DFT results

TeSe$_{11}$ (C2, No. 5), -1.2% isotropic strain within the (001) plane | HSE06@PBE | calculated band gap: 0.72 eV
Al$_3$P$_2$Sb (Imm2, No. 44) | MACE-MPA-0 (machine-learned potential) | volume: 23.3 Å³ per atom
stannite Cu$_2$HgSnSe$_4$ | PBEsol | volume: 24.2 Å³ per atom; vs observed: volume 24.25 Å³/atom (diffraction)
HfZr3O8 (P-4m2), -0.8% biaxial strain in the (001) plane | PBE | volume: 11.3 Å³ per atom
SrSnO3 (Pm-3m), on the lattice of SrTiO3 | PBEsol | shear modulus (Hill average): 128.0 GPa | Young's modulus (Hill average): 332.0 GPa | elastic constant C11: 521.7 GPa | elastic constant C12: 148.9 GPa | elastic constant C44: 99.07 GPa
K3Na3Bi2 (P-6m2) | HSE06+D4 | calculated band gap: 0.34 eV
NbFe3 (Fm-3m) | r2SCAN | volume: 13.0 Å³ per atom
orthorhombic zinc germanium nitride (Pna2$_1$, No. 33) | HSE06@PBE | calculated smallest direct gap: 2.990 eV; vs observed: band gap 3.2 eV
Ta$_2$S$_5$ (Cmmm, No. 65) | r2SCAN | longest distance from S to its first shell of neighbours: 2.539 Å
fcc Ir (Fm-3m) | SCAN | density of states within about 0.2 eV of the Fermi level: 0.765 states/eV per atom | mean Fermi velocity: 8.839 10⁵ m/s
Ba$_2$SrTi$_3$O$_9$ (Pm, No. 6) | WC | electron effective mass: 0.66 electron masses
Co$_2$PtNi$_2$ (R3m, No. 160), +2.4% isotropic strain within the (11$\bar{2}$0) plane | PBEsol | strain normal to the (11-20) plane: -1.373 %
NiCu$_2$Al (F$\bar{4}$3m, No. 216), under 6 GPa | EAM (force field) | volume: 12.3 Å³ per atom
CrFeCN (P3m1, No. 156) | r2SCAN | magnetic moment: 1.07 μB per atom
NiCu$_4$ (R$\bar{3}$m, No. 166) | PBEsol (remark: without LO-TO splitting) | highest zone-center phonon: 302 cm⁻¹
SnPb$_2$S$_3$ (Immm, No. 71), +3% isotropic strain within the (001) plane | PET-MAD-S 1.6 (machine-learned potential) (remark: without LO-TO splitting) | highest zone-center phonon: 205 cm⁻¹